[PET-OMAD-S (machine-learned potential)] TaAl₃ (#221): V/N = 15.6 Å³/atom [experimental value: TaAl3 (I4/mmm): volume = 15.75 Å³/atom (293 K, diffraction)]
[r2SCAN meta-GGA] TiRhIr₂Al₈ (#123): resistivity ρ at 300 K = 67.8 micro-ohm cm
[TASK] BaSrCaB2O6 (Cm): average electron effective mass = 0.78 m_0
[r2SCAN meta-GGA] NiAs-type ScTe, +2% uniaxial strain along [1-100], other dimensions held: average DOS within approximately ±0.2 eV of the Fermi level = 0.800 states/eV per atom, total energy per atom referenced to zero strain = 3.186 meV/atom, longitudinal stress in uniaxial tension (+) or compression (−) = 1.804 GPa
[DFT (PBEsol)] Zr₈CN (#225): V/N = 18.7 Å³/atom
[r²SCAN+SOC] MgCaTe₂ (#123): V/N = 29.7 Å³/atom
[DFT (PBEsol)] Rb₂NaRhI₄Br₂ (#12): ε∞ (isotropic average) = 4.036, long-wavelength index of refraction (isotropic average) = 2.009
[DFT (PBEsol)] SrCuGe (P-6m2): average DOS within approximately ±0.2 eV of the Fermi level = 0.608 states/eV per atom, mean magnitude of the group velocity on the Fermi surface = 4.754 10⁵ m/s, orientationally averaged unscreened plasma frequency = 4.739 eV, in-plane Drude plasma frequency = 5.575 eV, bare c-axis plasma frequency ωp,c = 2.280 eV, ρ × λ (directional average) = 14.13 10⁻¹⁶ Ω m²
[rMS-RPBEl] Mo₂WB₆ (#166): V/N = 8.8 Å³/atom
[r2SCAN meta-GGA] Pt₂CoNi (#12): ρ = 15.66 g/cm³, avg. NN distance rNN = 2.632 Å, lattice constant a = 8.641 Å, lattice constant b = 2.703 Å, c lattice constant = 4.684 Å, angle β between the conventional lattice vectors a and c = 100.2 °
[r2SCAN meta-GGA] Si₂GeSn (#8): V/N = 25.0 Å³/atom
[HSE03+SOC] ScPdAgZn (#216): calculated band gap = 0.00 eV
[r²SCAN+rVV10] spinel Ni₂GeO₄, -2% biaxial strain in the (001) plane: V/N = 9.6 Å³/atom
[SevenNet-0 (machine-learned potential)] TaNb₆In (#200): B0 = 159 GPa
[DFT-LDA] YNiRh (#187): formation energy per atom = -0.53 eV per atom
[DFT (PBEsol)] SrLu2O4 (Fd-3m): lowest optical phonon frequency at Γ (imaginary shown as negative) = 78.20 cm⁻¹, ε∞ (isotropic average) = 3.938, long-wavelength index of refraction (isotropic average) = 1.984, Δn (ne − no) = 0.000
[PBEsol+SOC] Sn₂MoSiO₆ (#146): average DOS within approximately ±0.2 eV of the Fermi level = 0.452 states/eV per atom, highest spin moment of any atom = 1.579 Bohr magnetons, maximum magnitude of the site-projected orbital moment = 0.089 Bohr magnetons
[rVV10] BiNO₂F₆ (#65), at 1.5 GPa: V/N = 13.4 Å³/atom
[DFT (PBEsol)] chalcopyrite CdGeP₂ (#122): V/N = 22.2 Å³/atom [experimental value: volume = 22.15 Å³/atom (diffraction)]
[CHGNet 0.3.0 (machine-learned potential)] WAs₂ (#12): lowest optical phonon frequency at Γ (imaginary shown as negative) = 73.08 cm⁻¹
[M11] LiNbOsSn (F-43m): calculated band gap = 5.29 eV
[MACE-MPA-0 (machine-learned potential)] SnGe2 (Imm2): lowest optical phonon frequency at Γ (imaginary shown as negative) = 60.38 cm⁻¹
[DFT (PBEsol)] CuScTe2 (R3m): V/N = 28.9 Å³/atom
[r2SCAN meta-GGA] Pd₅Ge (#155): V/N = 14.8 Å³/atom